DFT results

Formula; Symmetry; System; Functional; Remark; Result; measured
Rh5AlAs2; Pbam; no spin; r2SCAN+rVV10; -; "ρ_calc 10.06 g cm⁻³; atomization energy per atom 5.31 eV atom⁻¹; DOS(EF) 0.494 per eV per atom"; -
MgSi16O32; P2/m; -; r2SCAN meta-GGA; -; "depth of the electron polaron state below the conduction band minimum 0.81 eV; electron self-trapping energy 0.19 eV; Mg-site electron polaron level below the conduction band edge 0.81 eV"; -
ordered In₀.₈Al₀.₂As; I-4; -; HSE06 hybrid DFT; -; "calculated minimum direct band gap 0.83 eV; calculated band gap including spin-orbit coupling 0.71 eV; ρ_calc 5.25 g cm⁻³; energy relative to competing phases 4 meV/atom"; -
MnNb₃O₆; C2/m; -; r2SCAN meta-GGA; -; bulk modulus K 194 GPa; -
Ga4AlN5; P-4m2; -; r2SCAN+rVV10; -; bulk modulus K 203 GPa; -
Mg₅Zn₁₄AlO(OH)₂₀F₁₉; P1; -; r2SCAN meta-GGA; -; "ρ_calc 4.20 g cm⁻³; energy relative to competing phases 25 meV/atom; atomization energy per atom 3.99 eV atom⁻¹"; -
RhSn₁₁Ge₄O₃₁F; Fmm2; -; r2SCAN meta-GGA; -; bulk modulus K 210 GPa; -
cubic YOF; F-43m; -; PBE0; -; calculated energy band gap 8.3 eV; YOF (R-3m): band gap 7.2 eV (powder)
RbBa2IO6; R-3; -; r2SCAN meta-GGA; -; "depth of the electron polaron state below the conduction band minimum 2.42 eV; electron self-trapping energy 0.94 eV"; -
Sm₅NiBi₂(1 1 2) surface; I4/mcm; -; r2SCAN meta-GGA; -; work function Φ 3.2 eV; -
Li₅Ta₆Se₁₂; Cm; -; r2SCAN meta-GGA; the magnetic order is undecided; "maximum atomic magnetic moment μ_max 0.17 μB; volume magnetization μ0M 0.03 T; magnitude of the spin polarization at the Fermi level 96 %; E(lowest non-FM order) − E(FM) 1 meV per magnetic atom"; -
MgHfBi₂; P-3m1; -; r2SCAN meta-GGA; -; bulk modulus K 59 GPa; -